Calculated properties

compound, space group, system, functional, mean atomic volume [Å3/atom], observed
hexagonal Hf2Ba2P3I3, P-6m2, -, DFT-PBE, 33.5, -
PtNiCu2Al4, Pmmm, -2% biaxial strain in the (001) plane, DFT-PBE, 13.4, -
monoclinic ordered WS1.25Se0.75, Cm, +1% uniaxial strain along [001], PET-MAD-S 1.6+D3(BJ) (machine-learned potential), 19.1, -
hexagonal LiCaAs, P-62m, -, DFT-PBE, 21.1, -
MnFeCo3Ni3, P4mm, -, SevenNet-l3i5 (machine-learned potential), 10.9, -
zinc-blende ZnS, F-43m, -, DFT-PBE, 20.2, volume = 20.51 Å³/atom (diffraction)
orthorhombic ordered GaP0.25As0.75, Amm2, -, DFT-PBEsol, 22.0, -
orthorhombic molybdenum digermanide, -, -1.5% biaxial strain in the (001) plane, DFT-PBEsol, 15.1, unstrained MoGe2 (Pnma): volume = 15.65 Å³/atom (diffraction)
trigonal TaSiC2, P3m1, +0.75% biaxial strain in the (0001) plane, MACE-MPA-0 (machine-learned potential), 12.4, -
rhombohedral Sn2CuAgNi4, R-3m, -, DFT-PBEsol, 13.5, -
2H-copper indium oxide, -, -, PET-OMAD-S+D3(BJ) (machine-learned potential), 13.4, CuInO2 (R-3m): volume = 13.60 Å³/atom (diffraction)
rhombohedral ZnSiN2 (zinc silicon nitride), R3m, -, PET-OMAD-S (machine-learned potential), 10.5, -